## Mn (Im-3m), at 9 GPa
MACE-MPA-0 (machine-learned potential) results
atomic volume: 10.4 Å³ per atom
experiment: Mn (I-43m) at ambient pressure: volume = 12.21 Å³/atom (298 K, diffraction)

## Ta3Nb3CN5 (No. 8), +1.6% biaxial strain in the (001) plane
MACE-MPA-0 (machine-learned potential) results
atomic volume: 11.1 Å³ per atom

## AlF3 (No. 221), +1.5% uniaxial strain along [001]
GGA-PBEsol results
atomic volume: 11.9 Å³ per atom
experiment: unstrained AlF3 (R-3c): volume = 10.92 Å³/atom (diffraction)

## CsScMo2O8 (No. 164), -0.5% uniaxial strain along [1-100]
CHGNet 0.3.0 (machine-learned potential) results
atomic volume: 21.2 Å³ per atom

## PbIrPAs (No. 156), +2% biaxial strain in the (0001) plane
r2SCAN meta-GGA results
atomic volume: 25.7 Å³ per atom

## VO2 (I41/amd)
GGA-PBEsol results
atomic volume: 10.6 Å³ per atom
experiment: VO2 (P21/c): volume = 9.79 Å³/atom (diffraction)

## InAs (No. 123)
GGA-PBEsol results
atomic volume: 23.0 Å³ per atom
experiment: InAs (F-43m): volume = 27.79 Å³/atom (diffraction)

## HfSi7C8 (No. 156)
GFN1-xTB (tight binding) results
atomic volume: 11.9 Å³ per atom

## ordered W0.8Mo0.2N (No. 38), +2% uniaxial strain along [010]
GGA-PBE results
atomic volume: 10.5 Å³ per atom

## HfSnGe4Si2O16 (No. 8), -2% biaxial strain in the (100) plane
GGA-PBEsol results
atomic volume: 9.5 Å³ per atom

## Zn2GaAl3O8 (No. 8), -2% uniaxial strain along [001]
GGA-PBE results
atomic volume: 10.3 Å³ per atom

## In2NP (No. 160)
PET-OMat-S (machine-learned potential) results
atomic volume: 21.0 Å³ per atom

## Pb2HfTiS6 (No. 25)
GGA-PBE results
atomic volume: 25.9 Å³ per atom

## ordered In1.5Ga0.5O3 (No. 146), +1.2% biaxial strain in the (11-20) plane
PET-MAD-S 1.6 (machine-learned potential) results
atomic volume: 12.0 Å³ per atom

## WSi3O8 (No. 5)
GGA-PBEsol results
atomic volume: 16.4 Å³ per atom

## TlNbC2 (No. 186)
GGA-PBE results
atomic volume: 16.5 Å³ per atom

## cubic CsPbF3 (Pm-3m)
GGA-PBE results
atomic volume: 23.5 Å³ per atom
experiment: volume = 22.12 Å³/atom (diffraction)

## GeSi8C3 (No. 8), -1% uniaxial strain along [001]
rev-vdW-DF2 results
atomic volume: 16.1 Å³ per atom

## Au3Si (No. 225)
GGA-PBEsol results
atomic volume: 16.7 Å³ per atom

## WSnSe4 (No. 31)
rev-vdW-DF2 results
atomic volume: 24.5 Å³ per atom

## SnSi5Ge6 (P3m1), -1.5% biaxial strain in the (0001) plane
r2SCAN meta-GGA results
atomic volume: 22.0 Å³ per atom

## TaHfN (No. 157)
r2SCAN meta-GGA results
atomic volume: 14.1 Å³ per atom

## ordered Ga0.4Al0.6As (No. 119), +1.6% biaxial strain in the (001) plane
r2SCAN+D3(BJ) results
atomic volume: 22.9 Å³ per atom

## ordered Ga0.5Al0.5As (No. 160)
DFT-LDA results
atomic volume: 22.3 Å³ per atom